compound; space group; case; theory; volume [Å³/atom]; observed
indium phosphide; -; (001) in-plane biaxial strain of +2%; DFT-PBE; 27.0; unstrained InP (F-43m): volume 25.41 Å³/atom (diffraction)
MgAlCH; P4/mmm; -; DFT-PBEsol; 9.9; -
CoNi₇Si₃Ge; Pm; [001] axis strained uniaxially by +1.2%; DFT-PBEsol; 10.8; -
Na₂B₂MnO₆; R3̄; -; PBE+U; 10.2; -
LiNd2AgAs4; P-4m2; -; DFT-PBE; 21.2; -
MgSc₂GeO₆; P2₁/c; pressurized to 5 GPa; DFT-PBEsol; 9.7; -
CoCuSi2; Pmc21; +1.5% biaxial strain in the (001) plane; PET-OMAD-S (machine-learned potential); 12.4; -
tungsten pentoxide; Cmmm; -; DFT (LDA); 12.5; -